Calculated properties

compound & space group & system & observed & method & remark & result \\
\hline
SnGeN2 & Ima2 & +1% biaxial strain in the (001) plane & - & RPBE+D3 & doubtful: the differences between the cells may be largely numerical noise or rounding & m$_e$* 0.28 mₑ \\
titanium tin selenide (TiSnSe$_4$) & Imma & biaxial ε$_∥$ = -1.5%, (001) plane & - & DFT-PBEsol & - & a-axis lattice constant 6.908 Å; lattice constant b 7.566 Å; c 10.86 Å; mass density 5.645 g cm⁻³; average nearest-neighbour interatomic distance 2.579 Å; min. Sn–1NN distance 2.688 Å \\
CdIn2Se2Te2 & C2 & - & - & DFT-HSE06 & - & theoretical band gap E$_g$ 1.3 eV \\
VMoS4 & C2/m & - & - & rVV10 & - & mean bond length between the Mo site and its 6 nearest neighbours 2.437 Å \\
L12 NiFe$_3$ & - & - & - & DFT-PBE & - & DOS near E$_F$ (about ±0.2 eV) 1.276 states/eV per atom; average Fermi velocity 2.811 10⁵ m/s; degree of spin polarisation around E$_F$ -8.31 %; maximum spin magnetic moment on a single atom 2.207 μB \\
tin silicide (Sn$_3$Si$_7$) & I$\bar{4}$m2 & -1.5% [001] uniaxial strain & - & DFT-PBEsol & - & DOS near E$_F$ (about ±0.2 eV) 0.148 states/eV per atom; elastic strain energy 1.378 meV atom⁻¹; axial stress under uniaxial loading (tensile positive) -1.214 GPa \\
tantalum niobium nitride (TaNb$_5$N$_6$) & Pmm2 & biaxial ε$_∥$ = +1%, (100) plane & - & DFT-PBEsol & - & volume 11 Å3/atom \\
ZrSi$_4$GeN$_8$ & I$\bar{4}$ & biaxial ε$_∥$ = -1.6%, (001) plane & - & MACE-MPA-0 (machine-learned potential) & - & elastic strain energy 2.751 meV atom⁻¹; avg. in-plane stress (+ = tension) -2.554 GPa \\
calcium zirconium tin oxide (Ca$_2$ZrSnO$_6$) & I4/m & - & - & DFT-PBEsol & - & mass density 5.032 g cm⁻³; average nearest-neighbour interatomic distance 2.125 Å; a-axis lattice constant 5.601 Å; c 8.123 Å; mean bond length between the Ca site and its 8 nearest neighbours 2.633 Å \\
FeCl2 & - & sheet & - & WC & doubtful: it includes the strain energy of another functional's geometry & E$_{form}$ -0.8 eV per atom \\
Si4SSe7 & C2 & - & - & DFT-PBE & - & m$_e$* 0.55 mₑ \\
rhombohedral diantimony triselenide & - & - & Sb2Se3 (Pnma): highest zone-centre phonon = 213 cm⁻¹ (at 300 K, by Raman spectroscopy, on a single crystal) & DFT (LDA) & without LO-TO splitting & highest phonon wavenumber at q = 0 (without LO–TO splitting) 207 cm^-1 \\
CaGa$_2$ intermetallic & R$\bar{3}$m & - & - & DFT-PBEsol & - & mass density 4.110 g cm⁻³; average nearest-neighbour interatomic distance 2.696 Å; a-axis lattice constant 4.262 Å; c 27.66 Å; mean bond length between the Ga site and its 3 nearest neighbours 2.544 Å \\
MnAu$_2$ intermetallic & I4/mmm & - & - & DFT-PBEsol & - & volume 16 Å3/atom \\
FeCo$_2$Pt intermetallic & P2/m & [010]–[100] shear strain: +3.38% & - & DFT-PBEsol & - & net magnetic moment μ 1.6 Bohr magnetons per atom \\
Zn$_3$GeO$_4$ & Cm & - & - & PET-OMat-S (machine-learned potential) & - & volume 13 Å3/atom \\